Calculated properties

DFT-PBE predicts that Ga3Sb2As (space group P3m1) (biaxial ε∥ = +1.5%, (0001) plane) has a density of states within about 0.2 eV of the Fermi energy of 0.039 states/eV per atom. DFT-PBEsol predicts that ordered InP0.125As0.875 (space group I-42m) (biaxial ε∥ = +0.75%, (110) plane) has a mean atomic volume of 28.1 A^3/atom. DFT-PBE predicts that VTaC2 (space group P-6) (+2.4% biaxial strain in the (11-20) plane, other dimensions held) has an average nearest-neighbor distance of 2.100 Å, a minimum distance from Ta to its nearest neighbors of 2.182 Å and a maximum first-shell bond length around tantalum of 2.231 Å. DFT-PBE gives ordered In0.875Ga0.125 (space group Cmmm) (+1.5% strain along the [100] axis, no transverse cell relaxation) (remark: doubtful) a strain energy per atom of 1.202 meV atom⁻¹. DFT-PBEsol gives TlGaBi2 (space group P4/mmm) (+1% biaxial strain in the (001) plane) (remark: doubtful) a density of states within about 0.2 eV of the Fermi energy of 0.437 states/eV per atom, a mean carrier speed at the Fermi energy of 6.359 10⁵ m/s and a strain energy per atom of 0.754 meV atom⁻¹. DFT-PBEsol predicts that TaSrNO2 (space group Pmc2_1) has an E − E(I4/mcm) of -36.09 meV atom⁻¹. Stillinger-Weber (force field) predicts that wurtzite cadmium(II) sulfide (+1% strain applied along the [11-20] axis) has a strain energy per atom of 0.800 meV atom⁻¹ and a longitudinal stress in uniaxial tension (+) or compression (−) of 1.028 GPa. DFT-PBE gives FeLaS3 (space group R3m) (P = 6 GPa) a ΔV/V of -10.87 %. PBE+D3(BJ) predicts that beta-rhenium(IV) chloride (-1% strain applied along the [001] axis) has a calculated Eg of 0.29 eV. DFT-PBEsol predicts that a 2D form of ZrS2 (zirconium(IV) sulfide) (in-plane uniaxial ε = +1.2%, ⊥ shortest lattice translation) has an electron affinity (EA) of 5.33 eV. RPBE predicts that RuTiO4 (space group Cmmm) (biaxial ε∥ = +3%, (100) plane) has a net spin moment of 0.28 μ_B/atom. DFT-PBEsol gives wurtzite indium(III) antimonide (biaxial ε∥ = -1%, (0001) plane) (remark: without LO-TO splitting) an ω_max(Γ) of 179 cm⁻¹. Experimentally, unstrained InSb (F-43m) has a highest zone-centre phonon of 179.5 cm⁻¹ (300 K, THz-TDS and far-FTIR reflectivity). DFT-r2SCAN predicts that MoFe2NiO6 (space group R3) has a largest on-site spin moment of 3.800 Bohr magnetons. r2SCAN+D3(BJ) gives C-type lanthanum(III) oxide a calculated Eg of 3.88 eV. Experiment gives La2O3 (C-form, Ia-3) an optical gap of 5.6 eV (film, onset of strong absorption, UV absorption edge). DFT (LDA) gives TiSnBa2O6 (space group Pmm2) a mean atomic volume of 13.0 A^3/atom. GW (G0W0@PBE) gives Na2SiO3 (disodium metasilicate) (space group Cmc2_1) a calculated Eg (direct) of 7.239 eV. GFN1-xTB (tight binding) gives In2GaP2As (space group P3m1) a mean atomic volume of 25.2 A^3/atom. GFN1-xTB (tight binding) predicts that PbSi7C8 (space group P3m1) (P = 20 GPa) has a calculated Eg (direct) of 2.412 eV. DFT-PBE predicts that ordered K0.5Li0.5NbO3 (space group R3m) (R3m-ordered, unlike-pair fraction 70%) has a mean atomic volume of 15.3 A^3/atom. HSE06@PBE predicts that a 2D form of Bi2Se2Te (+0.8% in-plane biaxial strain) has an ionisation energy of 6.19 eV. GFN1-xTB (tight binding) gives BN (boron nitride) (space group P-6m2) an elastic modulus C44 of 0.39 GPa and a Poisson's ratio from the Hill-averaged bulk and shear moduli of 0.241. As measured, BN (cubic, F-43m) has a Poisson's ratio of 0.15. DFT-PBEsol gives Al6Ni5Pd (space group C2/m) (biaxial ε∥ = +0.75%, (010) plane) a cell parameter a of 8.275 Å, a cell length b of 5.722 Å, a unit-cell parameter c of 6.520 Å, a D_calc of 6.365 g cm⁻³, an average nearest-neighbor distance of 2.486 Å and a minimum distance from Ni to its nearest neighbors of 2.478 Å. DFT-PBE gives ordered In0.5GaAl0.5O3 (space group Cm) (biaxial ε∥ = +2%, (010) plane) a strain energy per atom of 7.688 meV atom⁻¹ and a mean biaxial stress (tension positive) of 5.439 GPa. DFT-HSE06 gives a 2D form of BiSbSe2Te (uniaxial ε = +2% along the shortest lattice translation) (remark: doubtful) an ionisation energy of 5.96 eV.